Computed values

r²SCAN gives triclinic intermetallic Co13Au2 (No. 2) a volumetric mass density of 10.73 g/cc, an energy above the lowest-energy combination of other phases of 113 meV atom⁻¹, a cohesive energy (E_coh) of 4.44 eV per atom and a total density of states (TDOS) at EF of 0.78 per eV per atom.
r2SCAN+rVV10 predicts that the (11-20) surface of BiSbTeSe2 (R3m) has a surface energy γ of 0.51 J/m^2.
r²SCAN gives UZr2N3 (P-3m1) a formation energy of -1.84 eV per atom.
r²SCAN predicts that the (321) surface of V6CoSi (Pm-3) (no spin) has a surface energy γ of 2.93 J/m^2.
r²SCAN predicts that body-centered cubic Pd (non-spin-polarized) has a volumetric mass density of 11.75 g/cc, a cohesive energy (E_coh) of 4.05 eV per atom and a total density of states (TDOS) at EF of 1.234 per eV per atom. In the lab, Pd (Fm-3m) shows a density of 12.023 g/cm³ (296 K, annealed) and a cohesive energy of 376.6 kJ/mol.
r²SCAN gives orthorhombic intermetallic Ho2Co2Ga (No. 71) (remark: 4f levels left out) a calculated band gap Eg of 0.00 eV.
r²SCAN predicts that monoclinic KTa2Te4 (potassium tantalum telluride) (No. 12) has a V/N of 30.3 Å^3/atom.
r²SCAN gives orthorhombic intermetallic Mg2Zn (No. 63) a formation energy of -0.04 eV per atom.
HSE predicts that monoclinic BaTi5O11 (barium titanium oxide) (No. 14) has a calculated Eg (direct) of 4.38 eV, a calculated band gap with SOC of 4.38 eV, a volumetric mass density of 4.58 g/cc and an energy above the lowest-energy combination of other phases of 5 meV atom⁻¹. As measured, it has a density of 4.58 g/cm³ (monoclinic, calculated from crystal data).
r²SCAN predicts that orthorhombic Ti6AlC4 (titanium aluminum carbide) (No. 51) has a B0 of 178 GPa.
r²SCAN gives monoclinic TaMnLaSrO6 (No. 7) a site magnetic moment (max.) of 4.16 μ_B, a saturation magnetic polarisation Js of 0.00 T and an energy gain of the FM state over the most stable alternative spin configuration of -9 meV per magnetic atom.
rev-vdW-DF2 gives TlSbO2 (C2/c) a formation energy of -1.16 eV per atom.
HSE gives monoclinic HgIn4Te3 (mercury indium telluride) (No. 11) a calculated band gap Eg of 0.00 eV.
HSE predicts that orthorhombic Ag3SbTe3 (No. 62) has a calculated band gap Eg of 1.34 eV.
r²SCAN predicts that Zr2Ni3Si (P63/mmc) has an elongation of the Wulff shape of 1.04, an ECS flatness of 1, a percentage of total facet area from the dominant form in the equilibrium morphology of 21 %, a weighted surface energy γ̄ (Wulff shape) of 2.12 J/m^2, an energy of formation for a particle 5 nanometres in size of -0.411 eV per atom and an equilibrium morphology sphericity of 0.98.
HSE predicts that trigonal Lu2O2S (No. 164) has a calculated band gap Eg of 4.23 eV. Experiment gives Lu2O2S (P-3m1) a band gap of 4.48 eV (powder, diffuse reflectance).
r²SCAN predicts that the (001) surface of Ca2CoSi2O7 (P-421m) has a surface energy γ of 1.11 J/m^2.
optB86b-vdW gives CdGa4As4S (R3m) a formation energy of -0.39 eV per atom.
r²SCAN gives orthorhombic Y3Se2 (yttrium selenide) (No. 62) a G of 45 GPa and an elastic modulus (E) of 113 GPa.
r²SCAN gives hexagonal GdHfB4 (gadolinium hafnium boride) (No. 191) a total magnetic moment per atom of 0.00 Bohr magnetons per atom.
r2SCAN+U gives Lu2Ru2O7 (Fd-3m) (remark: the magnetic order is undecided) a site magnetic moment (max.) of 1.28 μ_B and a saturation magnetic polarisation Js of 0.00 T.
HISS predicts that cubic Cu7AsS6 (No. 198) has a calculated Eg (HISS) of 1.30 eV and a calculated difference between the lowest direct and fundamental band gaps (E_dir − Eg) in HISS of 0.00 eV.
r²SCAN gives the (100) surface of Hf3ZrBN3 (Pm-3m) a surface energy γ of 1.68 J/m^2.
r²SCAN predicts that the sulfur interstitial (S_i) in A15 Nb3Si has a lattice volume expansion due to a single sulfur interstitial of 18.8 Å³ and a total magnetic moment of the cell with one extra S atom relative to the pristine cell of 0.00 μ_B.